compound, symmetry, case, method, remark, result, experiment
Ca2MgZn3O6, R3, -, DFT (PBE), -, me* 0.26 m_0, -
LiLaSb2O7, I-4m2, -1.5% biaxial strain in the (001) plane, DFT-LDA, -, cell volume per atom 13.1 Å3/atom, -
ZrSi, Cmmm, -, LAK, -, density of states within about 0.2 eV of the Fermi energy 0.386 states/eV per atom; avg. Fermi velocity vF 5.636 10⁵ m/s, -
2H-WS2, -, -, DFT-LDA, -, bulk modulus B 74 GPa, bulk modulus = 61 GPa
CdZnW2O8, P2, -1% biaxial strain in the (001) plane, vdW-DF-cx, doubtful, hole eff. mass (directional harmonic avg.) 1.109 m_0, -
HfSnSi2O8, I-4m2, -, SevenNet-0 (machine-learned potential), -, cell volume per atom 11.1 Å3/atom, -
KSrI3, Pm-3m, at 1.5 GPa, TASK, -, calculated band gap 5.95 eV, -
Ta6AuCu, Pm-3, -, SevenNet-l3i5 (machine-learned potential), -, enthalpy of formation 0.06 eV/atom, -
InGa4AlSb6, R3, -, PET-OMat-S+D3(BJ) (machine-learned potential), -, bulk modulus B 48 GPa, -
Ca2MoFeSi2, P-4m2, -, r2SCAN+rVV10, -, magnetization M 0.37 μ_B/atom, -
AgVO3, Fd-3m, -, r2SCAN meta-GGA, -, enthalpy of formation -1.69 eV/atom, -
Li4Nb3Mn3Te2O16, Cm, +2.4% uniaxial strain along [010], DFT (PBE), not the ground state, calculated band gap 0.39 eV, -
beta-Si3N4, -, -, AM05, -, cell volume per atom 10.5 Å3/atom, "volume = 10.39 Å³/atom (200 K, diffraction)"
CdS, P63mc, +1% biaxial strain in the (10-10) plane, revPBE, -, me* 0.13 m_0, "unstrained CdS (wurtzite, P63mc): electron mass = 0.21 m_e (300 K)"
CaNi2Ag, I41/amd, -, DFT (PBE), -, highest spin magnetic moment among all atomic sites 0.000 μB, -
Cd3Be3S5Se, P3m1, -1% uniaxial strain along [0001], DFT (PBEsol), -, me* 0.23 m_0, -
Pd2InAs, Pmn2_1, -, PET-OMat-S (machine-learned potential), -, bulk modulus B 108 GPa, -
In2CS, R3m, -, HSE06 hybrid DFT, -, calculated min. direct gap 0.418 eV, -
Ca2In3As3, P4mm, -, DFT (PBE), -, density of states within about 0.2 eV of the Fermi energy 0.281 states/eV per atom, -
rhombohedral BaTiO3, -, +3% biaxial strain in the (0001) plane, WC, -, cell volume per atom 13.4 Å3/atom, unstrained BaTiO3 (R3m): volume = 12.83 Å³/atom (diffraction)
TiSiO4, Pmc2_1, -, DFT (PBEsol), -, cell volume per atom 18.7 Å3/atom, -
YHfRu2, P4/mmm, -3.6% biaxial strain in the (001) plane, DFT (PBEsol), -, calculated band gap 0.00 eV, -
Ni3V4O6F6, C2, -, r2SCAN meta-GGA, -, highest spin magnetic moment among all atomic sites 1.810 μB, -
α-PbO2-type SnO2, -, -, DFT (PBEsol), -, bulk modulus B 183 GPa, "bulk modulus = 208 GPa (powder, X-ray diffraction in a diamond anvil cell)"
TiVN2, R-3m, -, TPSS, doubtful: it includes the strain energy of another functional's geometry, enthalpy of formation -1.44 eV/atom, -
GeSiN2O, Cm, -2.25% biaxial strain in the (100) plane, DFT (PBEsol), -, hole eff. mass (directional harmonic avg.) 1.857 m_0; elastic strain energy 12.43 meV atom⁻¹; average in-plane stress (σxx + σyy)/2 (tensile > 0) -6.803 GPa, -
Cu2GaInO4, P-3m1, -, DFT (PBEsol), -, enthalpy of formation -1.25 eV/atom, -
Si2CGe, R3m, +0.5% uniaxial strain along [0001], GFN1-xTB (tight binding), -, cell volume per atom 16.6 Å3/atom, -
Au2H2PCl, Pm, -, PBE+D3(BJ), -, calculated min. direct gap 0.629 eV, -
hcp Ag, -, -, MACE-MPA-0 (machine-learned potential), -, cell volume per atom 18.0 Å3/atom, volume = 17.81 Å³/atom (diffraction)
trigonal Te, P3_121, +1% biaxial strain in the (0001) plane, PBE+D3+SOC, -, lowest zone-center optical phonon frequency (negative if imaginary) 81.04 cm-1, -
SnSe2, -, "2D form, -1.5% biaxial strain in its plane", DFT (PBEsol), -, conduction band minimum below the vacuum level 5.14 eV, -